Calculations on Pb₂O(TeO₃) (#12) with r2SCAN yield a V/N of 19.9 Å³ per atom.
Calculations on BiI3 (Pm-3m) with PBE yield a V/N of 34.4 Å³ per atom. Experiment gives BiI3 (R-3) a volume of 42.23 Å³/atom (diffraction).
With r2SCAN, we obtain for Ca2CoGe2 (C2/m) a V/N of 20.9 Å³ per atom.
With LDA, we obtain for Ba₂Hg₃O₄I₂ (#12) a V/N of 24.7 Å³ per atom.
With r2SCAN+U+rVV10, we obtain for Li2MnAuF8 (P-1) a V/N of 11.5 Å³ per atom.
Calculations on (H₂O₂)(Cl₂)₂ (#4) with r2SCAN+D3 yield a V/N of 17.7 Å³ per atom.
Calculations on CdFeF₄ (#141) with r2SCAN yield a V/N of 11.9 Å³ per atom.
With r2SCAN, we obtain for Mg5V4O9 (Immm) a V/N of 9.6 Å³ per atom.